{"formula": "CuCrTe2", "sg": "P-4m2", "xc": "DFT (PBEsol)", "D(E) averaged from about 0.2 eV below to about 0.2 eV above E_F [states/eV per atom]": 0.487, "electron spin polarization in an energy window around E_F [%]": 99.51, "highest spin magnetic moment among all atomic sites [μ_B]": 3.149}
{"formula": "Ru", "sg": "Fm-3m", "xc": "DFT-LDA", "D(E) averaged from about 0.2 eV below to about 0.2 eV above E_F [states/eV per atom]": 1.024, "average electron speed at the Fermi level [10⁵ m/s]": 7.105}
{"formula": "InGaTe2", "sg": "I222", "case": "-4.5% biaxial strain in the (001) plane, other dimensions held", "xc": "PET-MAD-S 1.6 (machine-learned potential)", "lowest zone-center optical phonon frequency (negative if imaginary) [1/cm]": -45.33}
{"formula": "monoclinic ZrO2", "sg": "P21/c", "xc": "DFT (PBE)", "V/N [Å3/atom]": 11.9, "measured": "volume 11.72 Å³/atom (diffraction)"}
{"formula": "Ti6IrAu", "sg": "Pm-3", "xc": "DFT (PBEsol)", "enthalpy of formation [eV/atom]": -0.50}
{"formula": "marcasite-type RuTe2", "sg": "Pnnm", "case": "+3.6% uniaxial strain along [100], other dimensions held", "xc": "DFT (PBE)", "remark": "doubtful", "E(ε) − E(0) [meV/atom]": 14.88}
{"formula": "TlVO3", "sg": "R3m", "xc": "DFT (PBE)", "density [g/cm^3]": 7.099, "average nearest-neighbor distance ⟨d_NN⟩ [Å]": 1.917, "a-axis length [Å]": 5.785, "lattice constant c [Å]": 7.345, "avg. NN distance at the V site (6 neighbors) [Å]": 2.102, "measured": "TlVO3 (Pbcm): density 6.09 g/cm³ (290 K)"}
{"formula": "TaAs", "sg": "P-6m2", "case": "under biaxial strain of +1.5% in the (0001) plane", "xc": "optB88-vdW", "lowest zone-center optical phonon frequency (negative if imaginary) [1/cm]": 228.5}
{"formula": "Zr3VC4", "sg": "Pm-3m", "case": "-1% biaxial strain in the (110) plane", "xc": "DFT-LDA", "V/N [Å3/atom]": 11.4}
{"formula": "ordered Sc0.5In0.5N", "sg": "Pmn2_1", "xc": "WC", "calculated lowest direct band-gap energy E_dir [eV]": 1.571}
{"formula": "Pb2ZrSnO6", "sg": "Amm2", "xc": "DFT (PBE)", "density [g/cm^3]": 8.210, "average nearest-neighbor distance ⟨d_NN⟩ [Å]": 2.157}
{"formula": "ordered TiGa0.5Al0.5", "sg": "Pmmm", "case": "under biaxial strain of +1% in the (001) plane", "xc": "PET-OMAD-S (machine-learned potential)", "E(ε) − E(0) [meV/atom]": 1.865, "average in-plane normal stress (+ tensile, − compressive) [GPa]": 1.944}
{"formula": "Nb2MnCo3", "sg": "P6_3/mmc", "xc": "PET-OMat-S (machine-learned potential)", "polycrystalline shear modulus in the Voigt-Reuss-Hill approximation [GPa]": 99.66, "Young's modulus (Voigt–Reuss–Hill average) [GPa]": 255.6, "C11 [GPa]": 333.7, "C12 [GPa]": 118.8, "C13 [GPa]": 122.1, "C33 [GPa]": 370.3}
{"formula": "TiTa8AlC6", "sg": "P-6m2", "xc": "DFT (PBEsol)", "net spin moment [μB per atom]": 0.03}
{"formula": "V2TaNbO8", "sg": "Imm2", "case": "uniaxial strain ε = -0.8% along [010]", "xc": "DFT (PBE)", "D(E) averaged from about 0.4 eV below to about 0.4 eV above E_F [states/eV per atom]": 0.375, "electron spin polarization in an energy window around E_F [%]": 93.45, "highest spin magnetic moment among all atomic sites [μ_B]": 1.747, "E(ε) − E(0) [meV/atom]": 0.984, "uniaxial stress σ (positive in tension) [GPa]": -3.178}
{"formula": "SrBaZr2O6", "sg": "Pmm2", "xc": "WC", "remark": "doubtful: it includes the strain energy of another functional's geometry", "enthalpy of formation [eV/atom]": -3.37}
{"formula": "HfTi2NiSi4", "sg": "Pm", "xc": "LAK", "D(E) averaged from about 0.2 eV below to about 0.2 eV above E_F [states/eV per atom]": 0.485}
{"formula": "WMn2Sn", "sg": "Fm-3m", "case": "under biaxial strain of +3.6% in the (001) plane", "xc": "DFT (PBE)", "remark": "doubtful", "D(E) averaged from about 0.2 eV below to about 0.2 eV above E_F [states/eV per atom]": 0.368}
{"formula": "PdNi2ZnSb4", "sg": "P2/m", "case": "-3% biaxial strain in the (100) plane", "xc": "MACE-MPA-0 (machine-learned potential)", "V/N [Å3/atom]": 19.2}
{"formula": "YInAlN3", "sg": "P-3m1", "case": "ordered P-3m1 structure with 0% unlike-atom pairs", "xc": "PET-OMAD-S (machine-learned potential)", "enthalpy of formation [eV/atom]": -0.87}
{"formula": "PtCu", "sg": "P-6m2", "xc": "DFT (r2SCAN)", "V/N [Å3/atom]": 13.7}
{"formula": "ZnAl2", "sg": "P-3m1", "xc": "DFT (PBE)", "remark": "doubtful: the k-mesh, or the interpolation on it, may be too coarse; without LO-TO splitting", "highest optical phonon frequency at Γ [1/cm]": 265}
{"formula": "HfPtSi", "sg": "F-43m", "xc": "DFT (PBE)", "static dielectric constant κ": 19.4}
{"formula": "W2MoO9", "sg": "Cmmm", "case": "-1.5% biaxial strain in the (001) plane", "xc": "PET-MAD-S 1.6 (machine-learned potential)", "E(ε) − E(0) [meV/atom]": 10.08, "average in-plane normal stress (+ tensile, − compressive) [GPa]": -7.346}